DFT results

Q: What does HSE06 with spin-orbit coupling give for monoclinic Bi10Mo3O24 in C2?
A: The theoretical band gap is 3.62 eV.

Q: What does HSE06+D3 give for Bi3SbO7 in P-1?
A: The theoretical band gap is 3.58 eV.
In the lab, Bi3SbO7 (P-1) shows a band gap of 2.71 eV (powder, UV-vis diffuse reflectance).

Task: estimate the an optimally tuned hybrid with spin-orbit coupling result for tetragonal Ag2SiP2 in I-42d.
Answer: theoretical band gap 0.66 eV

Task: estimate the G0W0 with spin-orbit coupling result for cubic ordered Cd0.25Zn0.75Se in P-43m.
Answer: theoretical band gap 2.30 eV
When Cd0.25Zn0.75Se (alloy, F-43m) is measured, the band gap is 2.46 eV (film, 15 K, photoluminescence).

Q: What does DD-r2SCANH with spin-orbit coupling give for monoclinic SbSe2 in C2/m?
A: The theoretical band gap is 1.17 eV.

Q: What does PBEsol give for monoclinic Ba6Ca7 in C2/m?
A: The theoretical band gap is 0.00 eV.

Task: estimate the HSE06 result for MgSnAsP in I212121.
Answer: theoretical band gap 1.72 eV

Task: estimate the r2SCANh result for cubic Y27PN26 in Fm-3m.
Answer: theoretical band gap 0.97 eV

Q: What does HSE06 give for cubic Zn4P6ON12 in I-43m?
A: The theoretical band gap is 4.67 eV.

Task: estimate the G0W0 with spin-orbit coupling result for trigonal BaAl2Ti2O8 in P-3.
Answer: theoretical band gap 7.37 eV

Q: What does HSE06 give for monoclinic Au2SnSe3 in Cc?
A: The theoretical band gap is 1.24 eV.

Task: estimate the PBEsol result for rhombohedral Zr3NbC4 in R-3m.
Answer: theoretical band gap 0.00 eV

Task: estimate the r2SCAN+D4 result for orthorhombic Y3ZnC3 in Pmma.
Answer: theoretical band gap 0.00 eV

Q: What does r2SCAN give for GdRuO4 in C2/c?
A: The theoretical band gap is 0.89 eV.

Task: estimate the r2SCAN result for triclinic SrSe2O5 in P-1.
Answer: theoretical band gap 3.77 eV

Q: What does HSE06 give for tetragonal Mg2HgCdS4 in I-42m?
A: The theoretical band gap is 2.62 eV.

Task: estimate the r2SCAN0 result for MnSn8Ge7F48 in Fmmm.
Answer: theoretical band gap 3.32 eV

Task: estimate the DD-r2SCANH with spin-orbit coupling result for cubic PtSnSe in P2_13.
Answer: theoretical band gap 0.74 eV

Task: estimate the HSE06 result for orthorhombic Na3AgO2 in Ibam.
Answer: theoretical band gap 2.27 eV

Task: estimate the r2SCAN result for orthorhombic BaAg2Au3 in Cmcm.
Answer: theoretical band gap 0.00 eV

Q: What does HSE06 give for tetragonal In2GeS in I-42d?
A: The theoretical band gap is 0.68 eV.

Q: What does an optimally tuned hybrid with spin-orbit coupling give for hexagonal LuInO3 in P6_3cm?
A: The theoretical band gap is 4.06 eV.

Q: What does HSE06 give for trigonal Ag18CuN6Se5O18 in P3?
A: The theoretical band gap is 0.17 eV.

Q: What does HSE06 with spin-orbit coupling give for beta-CsBiS2 in P2_1/c?
A: The theoretical band gap is 2.10 eV.
As measured, it has a band gap of 1.43 eV (β, CsSbS2 type).

Q: What does HSE06 give for triclinic Pb27Ti2WO33 in P1?
A: The theoretical band gap is 0.00 eV.

Task: estimate the HSE06 result for alpha-Mg2V2O7.
Answer: theoretical band gap 4.78 eV

Task: estimate the HSE06 result for monoclinic Cu2CdSnTeS3 in Cm.
Answer: theoretical band gap 0.84 eV

Q: What does r2SCAN give for hexagonal Nd3WO6(BO3) in P6_3 (remark: 4f levels left out)?
A: The theoretical band gap is 3.81 eV.

Q: What does HSE06 give for Sr7Ag8Sn(AsO4)8 in P1?
A: The theoretical band gap is 3.11 eV.

Task: estimate the HSE06 result for monoclinic Sr2(O2)F2 in C2/m.
Answer: theoretical band gap 5.04 eV

Task: estimate the r2SCAN+rVV10 result for α-RuP4.
Answer: theoretical band gap 0.94 eV
Measurements on it find a band gap of 0.38 eV (r, CdP4 type, powder, 300 to 500 K, thermal gap, twice the resistivity activation energy, resistivity vs temperature).

Q: What does DD-RSH-CAM with spin-orbit coupling give for orthorhombic Ag2ZnGaF7 in Imma?
A: The theoretical band gap is 6.78 eV.